Simulation summary

Q: What does PET-OMat-S (machine-learned potential) give for Hf2NbTe6 (P-31m) (remark: doubtful: it includes the strain energy of another functional's geometry)?
A: The formation energy per atom is -0.67 eV per atom.

Q: What does DFT-LDA give for TiPdSi (P-6m2, hexagonal)?
A: The formation energy per atom is -0.82 eV per atom.

Q: What does r2SCAN meta-GGA give for In2N (R-3m, rhombohedral)?
A: The a-axis lattice constant is 3.404 Å, the lattice parameter c is 31.05 Å, the density is 7.790 g/cm3 and the mean NN distance is 2.384 Å.

Q: What does HSE06 hybrid DFT give for Nb5Ag (Cmmm, orthorhombic)?
A: The formation energy per atom is 0.13 eV per atom.

Q: What does GW (G0W0 from HSE06) give for Sr3Sc4O9 (R-3, rhombohedral)?
A: The calculated energy band gap is 5.70 eV.

Task: estimate the r²SCAN+D3(BJ) result for titanium orthosilicate (TiSiO4) (Cmmm, orthorhombic).
Answer: ω_max(Γ) of the simulation cell 883.6 cm⁻¹

Task: estimate the SevenNet-0 (machine-learned potential) result for BaSrBiTaO6 (Cm).
Answer: formation energy per atom -2.58 eV per atom

Q: What does HSE06 hybrid DFT give for Ti2Rh2AsP (P-4m2, tetragonal) (on the lattice of Zr2Rh2AsP)?
A: The calculated energy band gap is 1.57 eV.

Q: What does DFT (PBEsol) give for TiTaWMo (Cmm2, orthorhombic)?
A: The formation energy per atom is -0.06 eV per atom.

Q: What does r2SCAN meta-GGA give for Zn2TeSe (Cm, monoclinic)?
A: The atomic volume is 30.0 Å³/atom.

Q: What does r2SCAN meta-GGA give for SrMgZnGa2 (I-4m2) (+1.5% biaxial strain in the (110) plane)?
A: The lowest q = 0 optical phonon frequency ν_opt (minus sign if imaginary) is 92.88 cm⁻¹.

Q: What does PET-OMAD-S (machine-learned potential) give for KAgSe (P4/nmm, tetragonal)?
A: The atomic volume is 25.1 Å³/atom.
In experiments on it, the volume is 25.84 Å³/atom (diffraction).

Q: What does DFT (PBEsol) give for AgNi2AlO4 (I-42m, tetragonal) (-1.2% biaxial strain in the (110) plane)?
A: The maximum atom-resolved spin moment is 1.482 Bohr magnetons, the elastic strain energy is 1.818 meV/atom and the average in-plane stress (tensile positive) is -2.069 GPa.

Task: estimate the HSE06 hybrid DFT result for Sr2HfO4 (Pbam) (-3% biaxial strain in the (001) plane).
Answer: calculated minimum direct energy gap 5.002 eV, elastic strain energy 21.73 meV/atom and average in-plane stress (tensile positive) -8.065 GPa

Q: What does HSE06 hybrid DFT give for Cu2CdSiSSe3 (Cm, monoclinic) (-0.8% uniaxial strain along [100])?
A: The calculated minimum direct energy gap is 1.706 eV, the elastic strain energy is 0.328 meV/atom and the uniaxial stress σ (positive in tension) is -0.588 GPa.

Q: What does HSE06 hybrid DFT give for CaCuAl (P-62m)?
A: The calculated energy band gap is 0.00 eV.